InI3O9 (P63): theory against experiment

Lattice constant c
- calculated, DFT-PBE: 5.511 Å
- measured: 5.266 Å (293 K, diffraction)

Lattice constant a
- calculated, DFT-PBE: 9.67 Å
- calculated, DFT-PBEsol: 9.536 Å
- measured: 9.541 Å (293 K, diffraction)

Volume
- calculated, DFT-PBE: 17.17 Å³/atom
- calculated, DFT-PBEsol: 15.69 Å³/atom
- calculated, MACE-MPA-0 (machine-learned potential): 16.93 Å³/atom
- calculated, SevenNet-0+D3(BJ) (machine-learned potential): 15.97 Å³/atom
- calculated, PET-OMat-S (machine-learned potential): 17.02 Å³/atom
- calculated, HSE06+D3: 15.62 Å³/atom
- calculated, SevenNet-0 (machine-learned potential): 17.13 Å³/atom
- calculated, DFT-r2SCAN: 16.3 Å³/atom
- measured: 15.97 Å³/atom (293 K, diffraction)